Simulation summary

HSE06 gives Pt<sub>3</sub>Sb (P6<sub>3</sub>/mmc, #194) a calculated energy band gap of 0.00 eV. HISS gives Ir<sub>4</sub>ErSr (F-43m, #216) a calculated energy band gap of 0.00 eV. PBEsol predicts that SnCdCu<sub>2</sub>Te<sub>4</sub> (I-42m, #121) (+1.6% [001] uniaxial strain, lateral dimensions fixed) has a calculated energy band gap of 0.00 eV. TASK gives TaGaBa<sub>2</sub>O<sub>6</sub> (Fm-3m, #225) a calculated energy band gap of 5.03 eV. PBEsol+DMFT gives Ba2LaRuO6 (P-1) (+1% biaxial strain in the (100) plane) (remark: not the ground state) a calculated energy band gap of 1.21 eV. PBEsol+SOC gives YAgSSe (Cmm2) a calculated energy band gap of 0.85 eV. AM05 predicts that Al<sub>2</sub>AgLiSe<sub>4</sub> (I-42m, #121) (+5.4% shear deformation between [110] and [001]) has a calculated energy band gap of 1.51 eV. TASK predicts that HgZn<sub>2</sub>SbI<sub>3</sub> (Pm, #6) has a calculated energy band gap of 1.37 eV. TASK gives Cd<sub>4</sub>ZnSSe<sub>4</sub> (Imm2, #44) a calculated energy band gap of 2.11 eV. TASK predicts that MgCd2ZnSe4 (Pm) has a calculated energy band gap of 2.66 eV. HSE06 predicts that W<sub>2</sub>ZnMo<sub>3</sub>V<sub>6</sub> (Immm, #71) has a calculated energy band gap of 0.00 eV. LDA gives Tl<sub>2</sub>YCsI<sub>6</sub> (R3, #146) a calculated energy band gap of 2.87 eV. r²SCAN0 gives CdZnSe2 (P-4m2) (+2% biaxial strain in the (001) plane) a calculated energy band gap of 2.75 eV. When unstrained CdZnSe2 (alloy, F-43m) is measured, the band gap is 2.1 eV (experimental value quoted from Adachi's 2009 compilation). HSE06 predicts that Rh<sub>2</sub>Re (Cmcm, #63) (at 7.5 GPa) has a calculated energy band gap of 0.00 eV. HSE06 gives InAlN2 (R-3m) (+2.4% biaxial strain in the (0001) plane) a calculated energy band gap of 2.67 eV. In experiments on Al0.5In0.5N (alloy, wurtzite, P63mc), the optical gap is 2.56 eV (film, sputtered on sapphire, degenerate n-type 10^20-10^21 cm-3, Burstein-Moss shifted). WC gives Li<sub>2</sub>BeSiTe<sub>4</sub> (I-4, #82) a calculated energy band gap of 1.54 eV. HSE06 gives La<sub>2</sub>Cu<sub>2</sub>Sb<sub>2</sub>N (I4/mmm, #139) a calculated energy band gap of 0.00 eV. rSCAN predicts that NaKRbP (P6<sub>3</sub>mc, #186) has a calculated energy band gap of 0.64 eV. HSE06 gives Bi<sub>3</sub>AuIn<sub>2</sub> (Cm, #8) a calculated energy band gap of 0.00 eV. HSE06+D3 gives alpha-N (Pa-3) a calculated energy band gap of 9.57 eV. Experimentally, N2 (Pa-3) has an optical gap of 8.5 eV (film, 6 K, VUV absorption). optB86b-vdW predicts that MnAs<sub>2</sub> (Pnnm, #58) has a calculated energy band gap of 0.00 eV. PBE0-1/3 gives wurtzite InAs (P63mc) a calculated energy band gap of 1.46 eV. When InAs (wurtzite, P63mc) is measured, the band gap is 0.48 eV (nanostructure, 10 K, polarized photocurrent spectroscopy). HSE06 gives Sr2WO5 (C2/c) (-1.2% biaxial strain in the (001) plane) a calculated energy band gap of 3.92 eV. In the lab, unstrained Sr2WO5 (Pna21) shows a band gap of 4.0 eV (powder, UV-vis diffuse reflectance). r2SCAN gives AlY<sub>5</sub>Sb<sub>6</sub> (R3, #146) a calculated energy band gap of 0.00 eV. HSE06 gives molybdenum(III) oxide (R-3c, #167) (ε_[11-20] = +1.5%, uniaxial) a calculated energy band gap of 0.00 eV. PBEsol+DMFT gives ZnMo<sub>2</sub>C (P-6m2, #187) a calculated energy band gap of 0.00 eV. HSE06 predicts that CuPd2In3 (P4/mmm) has a calculated energy band gap of 0.00 eV. PBEsol gives ordered Cd<sub>0.5</sub>Hg<sub>0.5</sub>Se (Cm, #8) ((001)-plane biaxial strain: -1.5%) a calculated energy band gap of 0.00 eV. TASK predicts that GaScYN<sub>3</sub> (P3m1, #156) (ε_[1-100] = +1%, uniaxial) has a calculated energy band gap of 1.67 eV. DD-RSH-CAM gives aluminum nitride (P4<sub>2</sub>/mnm, #136) (at 12 GPa) a calculated energy band gap of 6.48 eV. Measurements on AlN (wurtzite, P63mc) at ambient pressure find a band gap of 6.02 eV (298 K). HSE06 gives V<sub>3</sub>N (P6<sub>3</sub>22, #182) (same cell size and shape as Co<sub>3</sub>N) a calculated energy band gap of 0.00 eV. As measured, unstrained V3N (phase not stated) has a band gap of 0 eV (metallic, no gap). DD-RSH-CAM gives Lu<sub>2</sub>CN<sub>2</sub>O<sub>2</sub> (P6<sub>3</sub>/mmc, #194) a calculated energy band gap of 6.26 eV.